First-principles data

In2Hf2O7 in C2/m by HSE => E_form -2.56 eV per atom
Na2ScFeO4 in P2/m by r²SCAN => maximum local spin moment 4.103 μB
CaFeNiSi2 in C2 by r²SCAN => DOS near EF (about ±0.4 eV) 0.540 states/eV per atom, relative energy vs. I-4m2 ordering 5.493 meV atom⁻¹
C14H4S12 in P-1, P = 6 GPa by HSE06+D3 => cell parameter a 5.778 angstrom, lattice parameter b 5.947 angstrom, unit-cell edge length c 11.96 angstrom, crystallographic density Dx 2.505 g/cm³, mean nearest-neighbour (NN) spacing 1.426 angstrom, minimum first-shell distance around H 1.080 angstrom
CuAu-ordered CuGaS2 in P-4m2 by WC => E_form -0.66 eV per atom
AuSi4As2 in C2/m by r²SCAN => average volume per atom 19.3 A^3/atom
Pt5PdS12 in C2/m by r2SCAN+D3(BJ) => conduction-band effective mass 0.33 m0
AlGeTaO6 in P4_2nm by r²SCAN => crystallographic density Dx 6.958 g/cm³, mean nearest-neighbour (NN) spacing 1.905 angstrom, cell parameter a 4.521 angstrom, unit-cell edge length c 8.793 angstrom, mean distance d_avg of the 6 nearest atoms from the Al site 1.917 angstrom
PbLa2O4 in Cmcm by GGA-PBEsol => average volume per atom 17.5 A^3/atom
Zn5In2S8 in I-4m2 by HSE => computed direct band gap 2.654 eV [lab value: Zn5In2S8 (P3m1): band gap = 2.88 eV (powder, diffuse reflectance)]
carbon disulfide in Cmce, +4.5% equibiaxial strain in (010) by DFT-LDA (remark: doubtful: it relaxed to a cell whose proportions differ from the given one's by over 8%) => average in-plane normal stress (+ tensile, − compressive) 0.488 GPa
Ba2MgSeO6 in Fm-3m, +2.4% biaxial strain in the (001) plane by DD-r2SCANH => computed direct band gap 3.230 eV, median energy of optical excitations 11.97 eV
Sc2Fe9Ga in P4/mmm by r²SCAN => DOS near EF (about ±0.4 eV) 0.628 states/eV per atom, spin polarization P close to the Fermi level -73.78 %, maximum local spin moment 2.575 μB
TaNb5C3Te6 in Cm, with the lattice vectors of TaNb5C3Se6 by rVV10 (remark: doubtful: a control may not isolate what it is meant to, or may not be quite as described) => bulk modulus K 152 GPa
Mg2CoCuO6 in R3 by optPBE-vdW => magnetic moment 0.15 μ_B/atom
LaCo in P63/mmc by DFT-LDA (remark: doubtful: the run may have ended in a false, metastable or unconverged electronic or spin state) => magnetic moment 0.00 μ_B/atom
Y2Mn3CrSi4 in P-4m2 by SevenNet-l3i5 (machine-learned potential) => average volume per atom 15.9 A^3/atom
CH7N7O4 in Pc by HISS => computed energy gap 4.41 eV
KRb5Cu2Br4 in C2/m, with the lattice vectors of KRb5Au2Br4 by PET-MAD-S 1.6 (machine-learned potential) => bulk modulus K 11 GPa
PdAg2Se in Cmcm, -2.25% equibiaxial strain in (001) by PET-OMAD-S (machine-learned potential) => average volume per atom 17.4 A^3/atom
Ag2HgGeSOTe2 in P1, -1% biaxial strain in the (001) plane by optPBE-vdW => average volume per atom 24.9 A^3/atom
C2H7ClN4O5 in P2_1/c by rVV10 => computed energy gap 4.79 eV
Ni2Cu4Al9 in P-3m1, P = 15 GPa by MS-PBEl => DOS near EF (about ±0.4 eV) 0.212 states/eV per atom
Cu4SnGeTe6 in Cm, uniaxially strained by +1% along [010] by DFT-LDA => DOS near EF (about ±0.4 eV) 0.237 states/eV per atom
lithium hexafluorostannate in P-31m by SevenNet-0 (machine-learned potential) => elastic stiffness constant C44 40.04 GPa, Hill-averaged Poisson ratio 0.252, longitudinal sound velocity vl (polycrystalline) 5.023 km s⁻¹, vt (polycrystal) 2.892 km s⁻¹, ΘD (elastic) 425.4 K
RbNiO6I in P312, at 6 GPa by TASK => median energy of optical excitations 4.700 eV
tungsten diarsenide in C2/m, +2.4% (100) biaxial strain, out-of-plane dimension fixed by DFT-LDA => computed energy gap 0.00 eV
LiIn3P2Te2 in P-4m2 by GGA-PBEsol => crystallographic density Dx 4.869 g/cm³, mean nearest-neighbour (NN) spacing 2.612 angstrom, cell parameter a 4.276 angstrom, unit-cell edge length c 12.47 angstrom, mean distance d_avg of the 4 nearest atoms from the Li site 2.688 angstrom
Ge2Bi2Se5, sheet, both in-plane lattice constants changed by +1% by HSE (remark: doubtful: the cell may not be fully relaxed) => height difference Δz between the highest and lowest atoms 13.36 angstrom
Ba2AlSnAs in P21/m by ωB97X => computed direct band gap 4.810 eV
CaZrSeO6 in P312, -0.8% equibiaxial strain in (11-20) by GGA-PBEsol => average volume per atom 12.7 A^3/atom
Cu4Al3 in C2/m by PET-MAD-S 1.6 (machine-learned potential) (remark: doubtful: it relaxed to a cell whose proportions differ from the given one's by over 8%) => min. optical phonon freq. at Γ (imag. as negative) 101.7 1/cm